Simulation summary

spherocobaltite (cobalt carbonate) by optB86b-vdW, Reuss's bound, as under hydrostatic pressure -> bulk modulus K 125 GPa; vs experiment: bulk modulus 125 GPa (calcite structure, powder, 300 K, high-pressure energy-dispersive XRD)
triclinic copper tungstate by r²SCAN+U -> bulk modulus K 125 GPa; vs experiment: bulk modulus 139 GPa
europium hexaboride (EuB6) (space group #221) by revPBE -> bulk modulus K 146 GPa; vs experiment: bulk modulus 157 GPa (single crystal, 298 K, X-ray compression)
rock-salt CsF (space group Fm-3m) by r²SCAN, Reuss's bound at 300 K -> bulk modulus K 22 GPa; vs experiment: bulk modulus 23.5 GPa (rock-salt)